The (110) surface of Na5Cl4Br (space group C2/m) (15.1 Å film) was studied in SevenNet-l3i5 (machine-learned potential), where its surface energy σ equals 0.34 J/m². Within r²SCAN0, Pt₃Ti₃Ge₂Si (space group Imm2) is found to have a computed maximum gap around the Fermi energy of 2.491 eV and a computed HOMO-LUMO gap of 2.491 eV. The (110) face of PdLiH (space group P4/mmm) (15.6 Å film) was studied in r²SCAN+SOC (remark: doubtful: it includes the strain energy of another functional's geometry), where its surface energy σ equals 0.99 J/m². Within DFT-HSE06, Cu₂CaS₂ (space group P3̄m1) is found to have a lattice parameter a of 3.934 Å, a c of 6.519 Å, a crystal density of 4.396 g/cc, a mean nearest-neighbour (NN) spacing of 2.484 Å and a min. internuclear distance of 2.401 Å. When it is measured, a = 3.94, c = 6.523 Å (single crystal, single-crystal X-ray diffraction). Within DFT (LDA), Cd substituting for Mg (12-fold site) in Mg2Ge (space group P4/nmm) (1 in 16) is found to have a near-Fermi-level density of states (DOS, window half-width ≈ 0.4 eV) of 0.268 states/eV per atom. Within DFT-HSE06, KNa2AcI6 (space group R3) is found to have a computed maximum gap around the Fermi energy of 4.982 eV and a computed HOMO-LUMO gap of 4.982 eV. Within DFT-HSE06, a neutral vacancy on the Cr sublattice (VCr) in CrNb₂ (space group I4/mmm) (27-atom cell, Cr-rich) (remark: doubtful: it includes the strain energy of another functional's geometry) is found to have an E_f of 0.87 eV. The (001) surface of CaCo4As2 (space group P42/mnm) (9.0 Å film) was studied in HISS (remark: doubtful: the cells may be in different spin or electronic states, so their differences needn't come from the stated change), where its net magnetization equals 1.14 μ_B/atom.